Calculated properties

Cu2MnGaTe4 in I-4, +0.8% (001) biaxial strain by GGA-PBEsol -> calculated band gap 0.0 eV
Sb2SSeTe, sheet, +1.5% in-plane biaxial strain by HSE06@PBE -> calculated band gap 1.2 eV
α-silicon nitride by PBE0@PBE -> calculated band gap 6.8 eV [measured: optical gap 5.6 eV (powder, diffuse reflectance edge)]
wurtzite zinc sulfide, wurtzite input cell by GW (G0W0@LDA) -> calculated band gap 3.4 eV [measured: band gap 3.91 eV (2H, 2 K, gap at Gamma)]
Pt4Pd2Si3 in Amm2 by GGA-PBE -> calculated band gap 0.0 eV
alpha-sodium disulfide, -2% (0001) biaxial strain by PBE+D3(BJ) -> calculated band gap 0.8 eV
Hf2MoN3 in Immm, external pressure of 12 GPa by r²SCAN -> calculated band gap 0.0 eV
tetragonal lead(II) oxide by HSE06@PBE -> calculated band gap 2.0 eV [measured: band gap 1.94 eV (an indirect gap, at 300 K, by optical absorption, on a single crystal)]
MgZn5O6 in P-3m1, uniaxial [11-20] strain of -2% by WC -> calculated band gap 1.5 eV
KLiH2S2 in P-4m2, at 4 GPa by PBE+D3(BJ) -> calculated band gap 3.2 eV
ordered Ge0.5Si0.5O2 in P-421m, keeping the SnSiO4 lattice by GGA-PBE -> calculated band gap 0.8 eV
V2MoReSeS7, sheet by GGA-PBEsol -> calculated band gap 0.2 eV
2H-tungsten diselenide in P63/mmc, external pressure of 1.5 GPa by PBE+D3(BJ) -> calculated band gap 0.8 eV [measured: WSe2 (2H, P63/mmc) at ambient pressure: band gap 1.2 eV (bulk, indirect)]
Zn3O2S in Imm2, at 3 GPa by HSE06@PBE -> calculated band gap 1.7 eV
TiSi3C4 in P3m1 by GGA-PBE -> calculated band gap 1.1 eV
SrYGaO4 in I4mm, at 12 GPa by GGA-PBE -> calculated band gap 3.8 eV
HfZr3O8 in Pmmm by HSE06@PBE -> calculated band gap 5.4 eV
trigonal yttrium oxyfluoride, relaxed from R-3m by GW (G0W0@PBE) -> calculated band gap 7.1 eV [measured: band gap 7.2 eV (powder)]
ordered W0.25Mo0.75 in R-3m, uniaxial [1-100] strain of -2.4% by GGA-PBE -> calculated band gap 0.0 eV
Hf2TiNb4N7 in Imm2 by MS2 -> calculated band gap 0.0 eV
SnO2 (tin dioxide) in P6222 by HSE06@PBE -> calculated band gap 3.7 eV [measured: SnO2 (tetragonal, P42/mnm): band gap 3.6 eV]
GeZrO4 in P21/m, uniaxial [010] strain of +2% by HSE06@PBE -> calculated band gap 5.5 eV
CuAlCr4S8 in F-43m, +1.5% biaxial strain in (001), no Poisson relaxation by PBE0 -> calculated band gap 2.3 eV
β-quartz silica, uniaxial [0001] strain of +3% by HSE06@PBE -> calculated band gap 7.4 eV [measured: unstrained SiO2 (quartz, P3121): band gap 9.0 eV (approximate)]